Computed values

LuNbO4 [Cmmm, orthorhombic] by GGA-PBE (remark: without LO-TO splitting) -> highest Γ-point phonon frequency 767 cm-1
SnBi2Sb2Te7 [P-3m1, trigonal] by r2SCAN meta-GGA (remark: doubtful: the gap is so narrow that the bands may be inverted) -> reciprocal of the direction-averaged inverse hole effective mass 0.027 m_e
SiO2 [Ama2, orthorhombic], (100) biaxial strain, ε = -1% by Vashishta (force field) -> average volume per atom 14.4 Å3/atom; vs experimental value: unstrained SiO2 (P3121): volume 12.62 Å³/atom (diffraction)
RuCo5 [C2/m, monoclinic], (100) biaxial strain, ε = -1% by GGA-PBEsol -> total magnetic moment per atom 1.23 μ_B/atom
HfSSe [P3m1, trigonal], uniaxially strained by +3% along [0001] by optB88-vdW -> lowest zone-center optical phonon frequency (negative if imaginary) 112.6 cm-1
H2MnFeO4 [Pmc21, orthorhombic], 4 GPa by GGA-PBEsol -> average volume per atom 7.7 Å3/atom
Ge2TeSe [Pmc21, orthorhombic], uniaxially strained by -3.6% along [100] by rev-vdW-DF2 -> average volume per atom 25.9 Å3/atom
CsLiTa2O6 [Fm-3m, cubic] by GGA-PBE -> me* 0.40 m_e
AlTaS4 [Cmmm, orthorhombic], uniaxially strained by -1% along [100] by GGA-PBEsol -> maximum distance from S to its first-shell neighbors 2.533 Å, mean lateral strain ε_lat 0.148 %
TaNbSe5 [Cmcm, orthorhombic], 3 GPa by AM05 -> near-Fermi-level density of states (DOS, window half-width ≈ 0.4 eV) 0.477 states/eV per atom
NbTa2Si6 [C222, orthorhombic], cell parameters taken from NbV2Si6 by RPBE -> calculated band gap 0.00 eV
AgIn2Sn2 [I4mm, tetragonal] by r2SCAN meta-GGA (remark: doubtful: this method may have relaxed the cell to another structure than the given one) -> near-Fermi-level density of states (DOS, window half-width ≈ 0.2 eV) 0.440 states/eV per atom
Al3As2Sb [P3m1, trigonal] by DFT-LDA -> average volume per atom 24.3 Å3/atom
Ba2CrP2O9 [P21/m, monoclinic] by PBE+U -> total magnetic moment per atom 0.14 μ_B/atom
Mg4ZnO5 [Immm] by GGA-PBE (remark: doubtful) -> lowest zone-center optical phonon frequency (negative if imaginary) 117.0 cm-1
gray antimony (Sb), uniaxially strained by -2.25% along [1-100] by r2SCAN meta-GGA (remark: doubtful) -> near-Fermi-level density of states (DOS, window half-width ≈ 0.2 eV) 0.076 states/eV per atom